First-principles data

Q: What does r2SCAN give for Ba2SrZn (P4/mmm)?
A: The basal-plane ρ$_e$-ph at 300 K is 51.57 μΩ cm, the phonon-limited resistivity along the c axis at 300 K is 50.79 μΩ cm, the EPC constant λ is 0.457 and the electronic MFP λ$_e$ (T = 300 K) is 5.327 nm.

Q: What does r2SCAN give for tetragonal zircon BiO$_4$V (I4$_1$/amd) (uniaxially strained by +0.8% along [100]) (remark: without LO-TO splitting)?
A: The highest Γ-point phonon frequency is 874 1/cm.
Experimentally, unstrained BiO4V (I41/amd) has a highest zone-centre phonon of 858 cm⁻¹ (Raman).

Q: What does r2SCAN give for Fr3HF2 (P-3m1)?
A: The cell volume per atom is 31 Å³ per atom.

Task: estimate the PET-OMat-S (machine-learned potential) result for InAu2Sb (R-3m) (+0.8% uniaxial strain along [1-100]) (remark: doubtful: it relaxed to a cell whose proportions differ from the given one's by over 8%).
Answer: total energy per atom referenced to zero strain -0.023 meV atom⁻¹ and uniaxial tensile stress (negative in compression) -0.034 GPa